NiCu5 (Cmmm), at 5 GPa | DFT-PBEsol | volume 10.8 Å^3/atom
tetragonal MnRh2Pb4 (P4/mmm, tetragonal) | MACE-MPA-0 (machine-learned potential) (remark: not the ground state) | volume 22.4 Å^3/atom
tetragonal TaW3Co8 (P-4m2, tetragonal) | DFT-PBEsol | average DOS within approximately ±0.4 eV of the Fermi level 1.534 states/eV per atom | spin polarisation near the Fermi level -5.85 % | maximum site-projected spin moment 0.207 μ_B
Ta3B4 (Immm), +3% shear strain between [100] and [001] | DFT-r2SCAN | average DOS within approximately ±0.2 eV of the Fermi level 0.246 states/eV per atom | total energy per atom referenced to zero strain 6.120 meV atom⁻¹ | σ_shear 6.283 GPa
scrutinyite-type SnO2, under uniaxial strain of +2.4% in the [001] direction | DFT-r2SCAN | threshold energy for strong absorption (10 per micrometer) 4.002 eV | reflectivity at 589 nm 13.40 % | refractive index n (λ = 589 nm) 2.153 | k at 589 nm 0.060 | refractive index n (λ = 193 nm) 2.235 | k at 193 nm 0.661 [measured: unstrained SnO2 (rutile, P42/mnm): refractive index = 2 (approximate)]
monoclinic Pb2ZnO2Cl2 (C2/m, monoclinic) | r²SCAN+rVV10 | theoretical band gap 2.88 eV
orthorhombic MgPbZn2Te4 (Amm2, orthorhombic), at the lattice parameters of MgCdZn2Te4 | EV93 | harmonic average of the effective mass of holes over crystal directions 0.433 mₑ
SiPd2 (I4/mmm) | DFT-PBEsol | ρ_calc 9.674 g/cc | nearest-neighbor distance averaged over all atoms 2.494 angstrom | a 2.943 angstrom | c-axis lattice parameter 9.552 angstrom | average nearest-neighbor distance at the 12-coordinate Si site 2.644 angstrom [measured: SiPd2 (hexagonal): density = 9.462 g/cm³ (large cell with 96 formula units, X-ray density)]
orthorhombic Rh5Al3 (Cmmm, orthorhombic), under biaxial strain of +1% in the (001) plane | DFT-r2SCAN | volume 13.7 Å^3/atom
monoclinic Fe3Co3Pt2Ni2 (Pm, monoclinic) | EAM (force field) (remark: doubtful: it relaxed to a cell whose proportions differ from the given one's by over 8%) | GH 68.96 GPa | polycrystalline Young's modulus (Hill) 186.3 GPa | Poisson's ratio (Hill) 0.351 | polycrystalline P-wave velocity 4.937 km/s | transverse wave speed cT in a polycrystalline solid 2.365 km/s | Debye characteristic temperature from elastic data 351.0 K
Ti8Si2C3N (Cm), +4.5% shear strain between [001] and [010] | DFT-r2SCAN | nearest-neighbor distance averaged over all atoms 2.165 angstrom | min. N–1NN distance 2.074 angstrom | maximum distance from N to its first-shell neighbors 2.235 angstrom
monoclinic Bi3As5Te6 (Pm, monoclinic), under biaxial strain of +2% in the (001) plane | DFT-PBEsol | total energy per atom referenced to zero strain 5.573 meV atom⁻¹ | average in-plane stress (tensile positive) 1.569 GPa
monoclinic ordered KZr0.5Ti0.5O3 (Cm, monoclinic), under uniaxial strain of +1.6% in the [100] direction | PET-OMAD-S (machine-learned potential) | total energy per atom referenced to zero strain 1.008 meV atom⁻¹ | uniaxial stress (tension positive) 1.536 GPa
CuNiSbS3 (P212121), -1% biaxial strain in the (001) plane | DFT-PBEsol | volume 17.6 Å^3/atom
tetragonal ordered LiIn0.5Ga0.5S2 (I-42m, tetragonal) | DFT-HSE06 | theoretical band gap 3.19 eV
KUF6 (R-3) | DFT-r2SCAN | volume 15.7 Å^3/atom
orthorhombic Ca2Ga2O5 (Ima2, orthorhombic), +2.4% strain along [010], no Poisson relaxation | HSEsol | threshold energy for strong absorption (10 per micrometer) 5.307 eV | reflectivity at 589 nm 9.067 % | refractive index n (λ = 589 nm) 1.862 | k at 589 nm 0.000 | refractive index n (λ = 193 nm) 2.162 | k at 193 nm 0.295
trigonal ScAgSe2 (P-3m1, trigonal), under biaxial strain of +0.75% in the (10-10) plane | DFT-HSE06 | theoretical band gap 1.54 eV
monoclinic C7H3F2N (P21/m, monoclinic), under 1.5 GPa | rVV10 (remark: doubtful) | harmonic average of the effective mass of holes over crystal directions 2.580 mₑ
Cd4HgO5 (I4/m) | DFT-r2SCAN | ΔEf -1.06 eV atom⁻¹
trigonal InSiTe3 (P-31m, trigonal) | vdW-DF2 | volume 35.9 Å^3/atom
D019 WCo3 (P63/mmc), +1.2% biaxial strain in the (0001) plane | DFT-HSE06 (remark: doubtful) | total energy per atom referenced to zero strain 6.236 meV atom⁻¹ | average in-plane stress (tensile positive) 6.408 GPa
triclinic C23H11F5O2S2 (P-1, triclinic), under 2 GPa | r²SCAN+D3(BJ) | theoretical Eg^dir 1.685 eV
monoclinic TaSe2 (P21/c, monoclinic) | DFT (LDA) | theoretical band gap 0.00 eV [measured: TaSe2 (P63/mmc): band gap = 0 eV (a metal, no gap)]
RhAlCu2 (Pmm2) | DFT-r2SCAN | maximum distance from Rh to its first-shell neighbors 2.736 angstrom
CaSnO3 (P4/mbm) | r²SCANh | theoretical Eg^dir 4.024 eV | 50th-percentile optical transition energy 10.21 eV
orthorhombic OsB2 (Pmmn) | PET-OMat-S (machine-learned potential) | ΔEf -0.20 eV atom⁻¹
monoclinic ordered FeSi0.25Ge0.75 (Cm, monoclinic), FM | rMS-RPBEl | theoretical band gap 0.00 eV
AgCu2Al4 (R-3m), on the lattice of AgCu2Sn4 | DFT-r2SCAN | average DOS within approximately ±0.2 eV of the Fermi level 0.324 states/eV per atom | C11 65.16 GPa | C12 -12.06 GPa | C13 -10.54 GPa | C33 47.52 GPa | C44 -10.31 GPa
monoclinic ordered CuIn0.5Al0.5O2 (P2/m, monoclinic), under biaxial strain of -1% in the (100) plane | PBEsol+U | average electron effective mass 0.49 mₑ
monoclinic HfTaNb2S8 (C2/m, monoclinic) | rVV10 | bulk modulus K 46 GPa
InGa5P2As4 (Pm), +1.2% biaxial strain in the (001) plane | DFT-HSE06 | a 7.045 angstrom | unit cell dimension b 4.060 angstrom | c-axis lattice parameter 9.795 angstrom | ρ_calc 4.890 g/cc | nearest-neighbor distance averaged over all atoms 2.439 angstrom | min. P–1NN distance 2.380 angstrom